r2SCAN meta-GGA predicts that hexagonal TiNiGa [P-62m] has a V/N of 13.6 Å³/atom. Experimentally, TiNiGa (P-62m) has a volume of 14.08 Å³/atom (diffraction).
HSE06+D3 gives Li2PdO2 [Immm] a V/N of 9.8 Å³/atom. Measurements on it find a volume of 10.41 Å³/atom (diffraction).
r2SCAN meta-GGA predicts that 2H-SiC [P63mc] has a V/N of 10.3 Å³/atom. In the lab, it shows a volume of 10.34 Å³/atom (diffraction).
r²SCAN+rVV10 gives rhombohedral Ca2AsBr [R-3m] a V/N of 27.8 Å³/atom.
HSE06 hybrid DFT predicts that tetragonal NaAgGa2O4 [I-4] has a V/N of 13.4 Å³/atom.
HSE06 hybrid DFT predicts that rhombohedral CsSn2(AsO4)3 [R-3c] has a V/N of 15.5 Å³/atom.
r²SCAN+rVV10 predicts that trigonal In3SbTe2 [P-3m1] has a V/N of 28.9 Å³/atom.
r2SCAN meta-GGA predicts that monoclinic Co7Pt3 [C2/m] has a V/N of 12.4 Å³/atom.
r2SCAN meta-GGA predicts that trigonal ScCu3Al2 [P-3m1] has a V/N of 14.4 Å³/atom.
r2SCAN meta-GGA predicts that cubic Fe21Al2B6 [Fm-3m] has a V/N of 10.5 Å³/atom.
r2SCAN meta-GGA gives rhombohedral TiCo4Al3 [R-3m] a V/N of 11.8 Å³/atom.
r2SCAN meta-GGA predicts that cubic NaB6 [Pm-3m] has a V/N of 10.2 Å³/atom.